Mn12AlGa3 intermetallic in Im-3m by PBEsol+DMFT → largest long-lived d-shell local moment in the paramagnetic state 1.864 μB, highest instantaneous on-site magnetic moment of the d electrons 2.606 μB
YbPdPb intermetallic in P-62m, Zr atom occupying an Yb lattice site (ZrYb), 1 in 9 by DFT-r2SCAN (remark: doubtful) → substitution energy 0.80 eV
LaPt3Cu2 intermetallic in P6/mmm, neutral Pt interstitial (Pt_{i}), 36-atom cell by DFT-HSE06 → DOS within ~0.4 eV of EF 0.331 states/eV per atom
Ru2Co3NiAl6 intermetallic in Pmmm, neutral antisite Al on the Co sublattice (AlCo) (site 1 of 2), 24-atom cell by HISS → DOS within ~0.4 eV of EF 0.200 states/eV per atom, DOS spin polarization near EF 5.87 %, M_tot per cell 5.103 μB, max. atomic spin moment ms 1.555 μB
CaPtAl intermetallic in Pbcm, neutral antisite Pt on the Ca sublattice (PtCa), 24-atom cell, from the pure elements by PET-MAD-S 1.6 (machine-learned potential) → energy of formation 1.11 eV
AgGaSn2 intermetallic in P4/mmm, Ge atom occupying a Sn lattice site (GeSn), 25% Ge by DFT-r2SCAN → DOS within ~0.4 eV of EF 0.347 states/eV per atom
palladium copper germanide Pd6Cu5Ge, (010)-oriented film, about 13 Å thick (on the ordered crystal's own axes), with Ni for the outermost Cu by DFT-r2SCAN (remark: doubtful) → vacuum work function 4.85 eV
manganese titanium selenide Mn2TiSe4 in Cm, (010) surface plane, 8.7 Å film by DFT-HSE06 → DOS within ~0.2 eV of EF 0.156 states/eV per atom, DOS spin polarization near EF 100 %, max. atomic spin moment ms 4.590 μB
β-KSiH3, neutral Si-site vacancy (VSi), 40-atom cell by DFT-HSE06 → average outward relaxation of the first-neighbor shell around the defect -0.676 Å, max. displacement of host atoms 1.853 Å
manganese iron boride MnFeB2 in Amm2 by r2SCAN+rVV10 → magnetic moment per atom 1.10 μB per atom [measured: MnFeB2 (alloy, Pnma): saturation moment per atom 0.6816 μB (magnetometry)]
RuIr2Cu2Al4 intermetallic in C2, Mn atom occupying a Ru lattice site (MnRu), 1 in 4 by DFT-r2SCAN → DOS within ~0.4 eV of EF 0.555 states/eV per atom, DOS spin polarization near EF 3.63 %, M_tot per cell 4.025 μB, max. atomic spin moment ms 2.778 μB
CoPSe in P2_1/c, Si atom occupying a P lattice site (SiP), 1 in 8 by mBJ → theoretical largest energy gap near the Fermi level 0.271 eV, theoretical gap between the highest occupied and lowest unoccupied levels 0.000 eV
zirconium telluride Zr5Te6 in P-3m1, Sc atom occupying a Zr lattice site (ScZr) (site 4 of 4), 1 in 15 by DFT-r2SCAN → DOS within ~0.4 eV of EF 0.572 states/eV per atom
CoCu2 in P2/m, (001) surface, 6.2 Å film by HSEsol (remark: doubtful: the run may have ended in a false, metastable or unconverged electronic or spin state) → magnetic moment per atom 0.74 μB per atom
LaScAl2 intermetallic in Fm-3m, Ti atom occupying a Sc lattice site (TiSc), 1 in 8 by DFT-r2SCAN (remark: doubtful) → substitution energy 1.11 eV
lanthanum zinc gallium germanide La2Zn3GaGe4 in C222, K atom occupying a La lattice site (KLa), 1 in 6 by GAM → DOS within ~0.4 eV of EF 0.396 states/eV per atom
Sc3Pd2AlGa3 intermetallic in P-6 by MS-PBEl → theoretical electronic band gap 0.00 eV
titanium platinum telluride TiPtTe4 in P-3m1, Bi atom occupying a Pt lattice site (BiPt), 1 in 4 by PET-OMat-S (machine-learned potential) (remark: doubtful: it includes the strain energy of another functional's geometry) → substitution energy 2.03 eV
HgZn3Te4 in Pmn21, Bi substituting for Hg, 1 in 4 by r2SCAN+SOC (remark: doubtful: it includes the strain energy of another functional's geometry) → substitution energy 1.67 eV
copper tungsten oxide CuWO4 in P2_1/c, (001) surface plane, 10.5 Å film by DFT-HSE06 (remark: not the ground state) → average distance from each atom to its closest neighbor 1.813 Å, slab thickness d between the centres of the outermost atoms 9.992 Å, smallest interatomic separation 1.754 Å
Hf2NiGeSi in C2/m by DFT-r2SCAN → cell volume per atom 15.9 Å³/atom
Ca5Bi3 intermetallic in P6_3/mcm, neutral Ca-site vacancy (VCa) (3-fold site), 32-atom cell by DFT-HSE06 → DOS within ~0.4 eV of EF 0.162 states/eV per atom
MoSi2-type Ti2Pd, Fe atom occupying a Pd lattice site (FePd), 1 in 9 by r2SCAN+rVV10 (remark: doubtful) → substitution energy 1.46 eV
chromium tungsten osmium sulfide Cr3W3Os2S8 in P1 by DFT-r2SCAN → DOS within ~0.4 eV of EF 0.423 states/eV per atom, Hill shear modulus 78.51 GPa, VRH Young's modulus 199.8 GPa, energy of mixing ΔE_mix (reference states: W3OsS4 and Cr3OsS4, both in space group P-1) 6.305 meV/atom, νH 0.273, isotropic aggregate VP 5.194 km s⁻¹